Crystal, Symmetry, System, Method, Result, lab value
Al2WSiON4, P3m1, -, Boltzmann equation in r²SCAN+rVV10, "relative coherence contribution to the lattice thermal conductivity at room temperature (BTE, r2SCAN) 0.06 %; lattice thermal conductivity anisotropy κ_max/κ_min at room temperature (dispersion-corrected r2SCAN) 41.1; 300 K lattice thermal conductivity (LTC) in the lowest-κ direction from r2SCAN Boltzmann transport calculations 4.35 W m⁻¹ K⁻¹; mean fractional phonon linewidth ⟨Γ/ω⟩ at room temperature from vdW-corrected r²SCAN 0.2 %; average κL at room temperature (BTE, r2SCAN) 120.67 W m⁻¹ K⁻¹", -
CsGe7P15, R3m, -, hybrid DFT (HSE06), computed bandgap energy 1.38 eV, -
Ba3Be4Si4B4O21, Pmn21, -, G₀W₀@r²SCAN (with r²SCAN's spin-orbit coupling added), "computed G0W0+SOC direct band gap 9.23 eV; computed direct QP gap minus fundamental QP gap (G_0W_0, SOC included) 0.19 eV", -
Ba2IrB, Cmcm, -, optB86b-vdW, total magnetic moment per atom 0.00 μ_B/atom, -
hafnium(IV) oxide (HfO2), Pnma, -, DFT (r2SCAN), crystal density 9.97 g/cm^3; decomposition energy ΔEd (compound minus competing phases) 34 meV atom⁻¹; energy of cohesion 7.78 eV/atom, "HfO2 (phase not stated): cohesive energy = 7.98 eV per atom (atomization enthalpy at 298 K, from measured heats, thermochemical cycle); HfO2 (tetragonal, P42/nmc): density = 10 g/cm³"
MgAl2SiN4, I-42m, -, DFT (r2SCAN), bulk modulus B0 202 GPa, -
bismuth manganese trioxide (BiMnO3), Cc, -, r²SCAN+U, ΔEf -1.68 eV/atom, -
HfCu3, Fm-3m, -, DFT (r2SCAN), computed bandgap energy 0.00 eV, -
HfTi2B6, P6/mmm, -, DFT (r2SCAN), "r2SCAN electron-phonon resistivity at room temperature in the lowest-resistivity direction 5.97 uOhm cm; resistivity anisotropy ρ_max/ρ_min (r2SCAN) 1.49; phonon contribution to the resistivity at 77 K (Ziman formula, r2SCAN meta-GGA) 0.29 uOhm cm; phonon-limited TCR at room temperature 0.538 % per K; Drude relaxation time at room temperature (r2SCAN) 47.6 fs; ħω_p (r²SCAN) 3.92 eV", -
Mg3VO4, R-3m, -, r²SCAN+U, "phonon mean free path at 50% cumulative lattice thermal conductivity at room temperature (BTE, r2SCAN+U) 24.4 nm; relative weight of four-phonon processes in the scattering of heat-conducting phonons at room temperature (r2SCAN+U Boltzmann transport) 8.5 %", -
CoTiTa2O8, Cmmm, -, r²SCAN+U, total magnetic moment per atom 0.00 μ_B/atom, -
Pb3Th5O4, P4/mmm, (112) face, DFT (r2SCAN), γ_surf 0.99 J m⁻², -
AgZnGaS3, Cm, -, DFT (r2SCAN), volume 20.9 A^3/atom, -
ZnMoO4, I-4, -, DFT (r2SCAN), highest zone-centre vibrational wavenumber excluding the longitudinal-optical (LO) shift 1007 cm-1; position of the strongest Raman peak between 700 and 1400 cm⁻¹ 1007 cm-1; dS/dΩ of the strongest Raman line within 700–1400 cm⁻¹ 210.8 10⁻⁹ per cm and steradian; area of the dominant Raman band in the 700–1400 cm⁻¹ window normalised to the whole-spectrum area 54 %; combined scattering efficiency of all Raman peaks from 700 to 1400 cm⁻¹ (longitudinal optical phonons omitted) 288.9 10⁻⁹ per cm and steradian, "ZnMoO4 (P2/c): highest zone-centre phonon = 878 cm⁻¹ (powder, FT-Raman)"
HgCd3Sb4AsP3, P21, -, hybrid DFT (HSE06), volume 29.6 A^3/atom, -
MgB2N2, R-3m, (10-17) face, r²SCAN+rVV10, γ_surf 0.87 J m⁻², -
ScTeSe4, C2/m, -, "Ziman's formula (on r²SCAN's electron-phonon coupling, with PBEsol's spin-orbit correction)", (1/ρ)(dρ/dT) of the phonon-limited resistivity at room temperature in r2SCAN with any SOC correction 0.349 % per K, -
Mg2OsH6, Fm-3m, -, DFT (r2SCAN), shear elastic modulus 59 GPa; modulus of elasticity 143 GPa, -
Ta2SiO6, P42/mnm, -, DFT (r2SCAN), computed Eg^dir 0.96 eV, -
Sn7GeO16, Immm, (211) surface, DFT (r2SCAN), γ_surf 1.58 J m⁻², -
V5B2S2, Cmce, -, DFT (PBEsol), volume 10.9 A^3/atom, -
Al7BN8, P3m1, -, DFT (r2SCAN), hydrostatic piezoelectric coefficient dh 1.1 pC/N; minimum principal piezoelectric strain coefficient for a field along the polar axis -1.9 pC/N; largest shear component of the piezoelectric tensor dij 5.9 pC/N; largest squared coupling factor of the thickness-shear mode 6.1 %, -
Pb3Sb8S15, C2/c, -, r²SCAN+rVV10, electron density-of-states effective mass 1.36 m0; density of states effective mass of holes mdh 1.45 m0; minimum energy separation to the next conduction band for states near the CBM 0.01 eV; m*e along the lightest axis 0.48 m0; effective electron mass mn* in the direction of largest mass 1.16 m0; absolute CBM offset between spin channels 0.00 eV, -
CuCdAuSiTe4, P222, -, HSE06+D3, volume 30.1 A^3/atom, -